Calculated properties

When NdCsTe2 (R-3m) is measured, a = 4.614, c = 26.539 Å (single crystal, single-crystal X-ray diffraction). At the PBEsol level, NdCsTe2 [R-3m] (remark: not the ground state) shows a lattice parameter a of 4.592 Å, a c of 26.31 Å, a mass density of 5.521 g/cm³, a mean nearest-neighbour distance of 3.305 Å and a shortest interatomic distance d_min of 3.150 Å.

According to LAK, a neutral native oxygen interstitial in NbTaK2O6 [Amm2] (pure-element reservoirs, 30-atom supercell) (remark: doubtful: it includes the strain energy of another functional's geometry) has a formation energy E_f of 1.85 eV.

According to PBEsol, a (11-20)-oriented Pt2Ti2GeSi surface [R3m] (t_film = 6.2 Å) has a surface energy σ of 2.23 J/m².

According to PBE+D3, ZnMgBr4 [P2/m] has a calculated direct gap E_g,dir of 3.402 eV.

According to MACE-MPA-0 (machine-learned potential), PbSnNb6 [Pm-3] has a K_0 of 135 GPa.

According to PBE+U, Fe4MgLiO8 [F-43m] (remark: not the ground state) has a net magnetization of 1.36 μ_B/atom.

At the PBEsol level, CdZnS2 [P3m1] shows a lattice parameter a of 3.940 Å and a c of 13.07 Å.

At the RPBE level, a (100)-oriented NiPdGeSi surface [Pmn2_1] (t_film = 7.0 Å) shows a calculated band gap of 0.00 eV.

According to PBE, Al5Sb4Bi [I-4m2] has a lattice parameter a of 4.433 Å and a c of 31.27 Å.

At the HSE06 level, an isolated sheet of BiInPCl [R3m] (3-layer-thick film) shows a calculated band gap of 0.00 eV.

According to PBE, the (001) surface of Al2Cu [P2/m] (19.6 Å film) has a density of states within about 0.2 eV of the Fermi energy of 0.336 states/eV per atom.

At the SevenNet-0+D3(BJ) (machine-learned potential) level, Sr3Ca2O5 [C2/m] shows an average volume per atom of 15.8 A^3/atom.

According to PBE, a (11-20)-oriented ZnGeN2 surface [R3m] (t_film = 4.8 Å) has a VBM depth below vacuum of 5.61 eV.

According to PBE, Ca2Cs5As3 [I4/mmm] has a c44 of 7.86 GPa, a largest normal-mode wavenumber at the simulation cell's Brillouin-zone center of 172.0 cm-1, a VRH Poisson's ratio of 0.255, a speed of sound (longitudinal, polycrystalline) of 2.782 km/s, an aggregate shear-wave velocity V_S of 1.596 km/s and a Debye temperature from elastic constants of 154.0 K.

Experimentally, LiF (Fm-3m) has an ionisation energy of 12 eV (photoemission threshold, Eg + Ea). At the HSE06@PBE level, the (110) surface of LiF [Fm-3m] (10.1 Å film) shows a VBM depth below vacuum of 8.95 eV.

At the r²SCANh level, HgZnSTe [R3m] shows a calculated band gap of 0.62 eV.